Computed values

4H-ZnSe (P63mc), +3.6% biaxial strain in the (0001) plane
functional: PBE0@PBE
calculated smallest direct gap: 2.757 eV
experiment: unstrained ZnSe (F-43m): band gap = 2.8 eV (bulk)

cadmium zinc selenide (CdZn4Se5) (I-4m2), +1.2% (001) biaxial strain
functional: PBE
volume: 25.0 Å³/atom

Ca-Pb-Ga compound Ca2Pb3Ga3 (P-4m2)
functional: PET-MAD-S 1.6 (machine-learned potential)
elastic constant C44: 13.48 GPa

magnesium cadmium mercury telluride (MgCd3Hg3Te7) (R3m), -1% (0001) biaxial strain
functional: RPBE
calculated band gap: 0.44 eV

Fe2CoNi (P2/m), -2.4% biaxial strain in the (100) plane
functional: PBE
volume: 11.0 Å³/atom

Sn3SiC4 (P-43m)
functional: SevenNet-l3i5 (machine-learned potential)
lowest optical phonon at the zone centre (negative if imaginary): 130.3 cm⁻¹

sodium niobium sulfide (NaNbS2) (P63/mmc), -2.25% (0001) biaxial strain
functional: PBE
energy relative to the unstrained cell: 11.96 meV/atom
mean in-plane stress, positive in tension: -4.651 GPa

Sc2SeTe2, two-dimensional structure
functional: r2SCAN
electron affinity: 4.65 eV

PdNi3GeSi3 (Pm), -1% biaxial strain in the (100) plane
functional: r2SCAN
longest distance from Ge to its first shell of neighbours: 2.684 Å
strain normal to the (100) plane: 0.870 %

Ge4Si (Imma), -3% (010) biaxial strain
functional: SevenNet-l3i5 (machine-learned potential)
volume: 22.2 Å³/atom

Fe-Pt-Pd-Ni compound Fe3PtPdNi (Pmm2)
functional: PET-OMat-S (machine-learned potential)
lowest optical phonon at the zone centre (negative if imaginary): 71.58 cm⁻¹

MoWS2Se2 (Pm), (001) biaxial strain, ε_∥ = +2%, ε_⊥ = 0
functional: rev-vdW-DF2
remark: doubtful: it includes the strain energy of another functional's geometry
energy relative to the unstrained cell: -0.824 meV/atom

TaRuIrCo (Pmmm), at 7.5 GPa
functional: vdW-DF-cx
density of states within about 0.2 eV of the Fermi level: 0.816 states/eV per atom
mean Fermi velocity: 4.112 10⁵ m/s

Nb3Ta2C2N3 (Amm2), +3.6% (001) biaxial strain
functional: r2SCAN
density of states within about 0.2 eV of the Fermi level: 0.511 states/eV per atom
energy relative to the unstrained cell: 58.97 meV/atom
mean in-plane stress, positive in tension: 22.55 GPa

HfV3O8 (C2/m)
functional: PET-OMat-S (machine-learned potential)
volume: 10.9 Å³/atom

germanium oxide (GeO2) (Cc)
functional: PBE
mean electron effective mass: 0.50 m_e

nickeline (nickel arsenide) (P63/mmc), -3% (0001) biaxial strain
functional: r2SCAN
calculated band gap: 0.00 eV
experiment: unstrained NiAs (niccolite, P63/mmc): band gap = 0 eV (metallic, no gap)

PtCr4C2P (Ibam)
functional: PBE
largest spin moment on one atom: 1.050 μB

niobium manganese silicide (NbMnSi) (P-62m), -3% (0001) biaxial strain
functional: PBEsol
density of states within about 0.2 eV of the Fermi level: 0.840 states/eV per atom
spin polarisation near the Fermi level: -9.48 %
largest spin moment on one atom: 0.950 μB
energy relative to the unstrained cell: 19.11 meV/atom
mean in-plane stress, positive in tension: -6.662 GPa

Fe-Co-Pt-Mn compound Fe5Co2Pt2Mn (P4/mmm)
functional: PBEsol
density: 11.83 g/cm³
mean distance to the nearest neighbour: 2.454 Å
lattice constant a: 2.695 Å
lattice constant c: 16.27 Å
mean distance from the Mn site to its 12 nearest neighbours: 2.498 Å

BiI3-type iron(III) chloride
functional: rVV10
remark: not the ground state
volume: 23.2 Å³/atom
experiment: volume = 23.04 Å³/atom (diffraction)

aluminum indium nitride (AlInN2) (P-4m2), lattice fixed to that of AlGaN2
functional: PBE
mean distance to the nearest neighbour: 1.889 Å
mean distance from the In site to its 4 nearest neighbours: 2.058 Å

Ga4Al4NP7 (Cm), +3.6% shear strain between [001] and [010]
functional: GFN1-xTB (tight binding)
energy relative to the unstrained cell: 3.325 meV/atom
shear stress: 1.436 GPa

CdZnSeS (Pmm2), -3% biaxial strain in the (001) plane, other dimensions held
functional: PBE
energy relative to the unstrained cell: 18.80 meV/atom
mean in-plane stress, positive in tension: -4.061 GPa

AsTaO4 (Cmmm), at 1.5 GPa
functional: LDA
volume: 11.8 Å³/atom

Pt-Sn compound PtSn4 (Ccce), +1% (001) biaxial strain
functional: r2SCAN
longest distance from Pt to its first shell of neighbours: 2.820 Å
strain normal to the (001) plane: -0.758 %

scandium gallium nitride (ScGaN2) (R-3m), -0.5% (0001) biaxial strain
functional: LDA
energy relative to the unstrained cell: 0.856 meV/atom
mean in-plane stress, positive in tension: -2.748 GPa

silver(I) chloride (AgCl) (P63mc)
functional: GW (G₀W₀@PBE)
calculated band gap: 2.60 eV
experiment: AgCl (Fm-3m): band gap = 3.0 eV

ZnMg2S2Se (Cm)
functional: LDA
density: 3.256 g/cm³
mean distance to the nearest neighbour: 2.368 Å
lattice constant a: 13.13 Å
lattice constant b: 3.933 Å
lattice constant c: 5.596 Å
β of the conventional cell: 114.9 °

Ge2SiN4 (P21/m), -0.75% (001) biaxial strain
functional: LDA
energy relative to the unstrained cell: 1.620 meV/atom
mean in-plane stress, positive in tension: -3.095 GPa

Zr2VC (P63/mmc)
functional: PET-OMat-S (machine-learned potential)
lowest optical phonon at the zone centre (negative if imaginary): 42.32 cm⁻¹

GaMgTe2I (P2/m)
functional: PBEsol
volume: 31.3 Å³/atom